According to r2SCAN, CaCu2S2 [Pnma] has a volume of 17 Å³/atom.
At the r²SCAN+rVV10 level, C22H24N2O18 [P-1, no. 2] shows a volume of 9 Å³/atom.
According to r2SCAN, YbTaO4 [C2/c, no. 15] has a volume of 12 Å³/atom. In the lab, it shows a volume of 11.89 Å³/atom (diffraction).
At the r²SCAN+U+rVV10 level, RbAgFe2Cl8 [C2/m, no. 12] shows a volume of 28 Å³/atom.
According to r2SCAN, Zr4FeAl [P4/mcc, no. 124] has a volume of 20 Å³/atom.
At the r2SCAN level, Cu3GeCl2F6 [C2/m, no. 12] shows a volume of 14 Å³/atom.
According to r2SCAN, Sc2ZrZn6 [P6/mmm, no. 191] has a volume of 17 Å³/atom.
According to r2SCAN, CaMn4P2 [Cmmm, no. 65] has a volume of 16 Å³/atom.
According to r²SCAN+rVV10, K2PbZrTe4 [P2/m, no. 10] has a volume of 35 Å³/atom.
At the r2SCAN level, PuP2ClO8 [C2/m, no. 12] shows a volume of 18 Å³/atom.
According to r2SCAN, MgCoNiAl [F-43m, no. 216] has a volume of 13 Å³/atom.
According to r2SCAN, LaIrZn3 [Cmcm, no. 63] has a volume of 19 Å³/atom.
According to r2SCAN, Cr2CoPt9 [P4/mmm, no. 123] has a volume of 15 Å³/atom.
At the r2SCAN level, Ca2PdGa6 [P-3m1] shows a volume of 19 Å³/atom.
At the r²SCAN+rVV10 level, Cs13Nb2In6As10 [P-1, no. 2] shows a volume of 37 Å³/atom. In the lab, Cs13Nb2In6As10 (P-1) shows a volume of 36.84 Å³/atom (293 K, diffraction).
According to r²SCAN+rVV10, Sr2SnS3 [Immm, no. 71] has a volume of 26 Å³/atom.
At the r2SCAN level, K2YF6 [P-62m] shows a volume of 15 Å³/atom.
According to r2SCAN, CoRuAl2 [P4/mmm] has a volume of 12 Å³/atom.
According to r2SCAN, Ag7VF12 [R-3] has a volume of 15 Å³/atom.
According to r2SCAN, YCu8In3 [R3m] has a volume of 15 Å³/atom.
According to r2SCAN, MgPd2Au [P4/mmm, no. 123] has a volume of 16 Å³/atom.
According to r2SCAN, Sc4Rh2PtAu [R-3m, no. 166] has a volume of 18 Å³/atom.
According to r2SCAN, CsRbMgSn [Amm2, no. 38] has a volume of 46 Å³/atom.
According to r2SCAN, Zr2Ni9Ge [P4/mmm, no. 123] has a volume of 12 Å³/atom.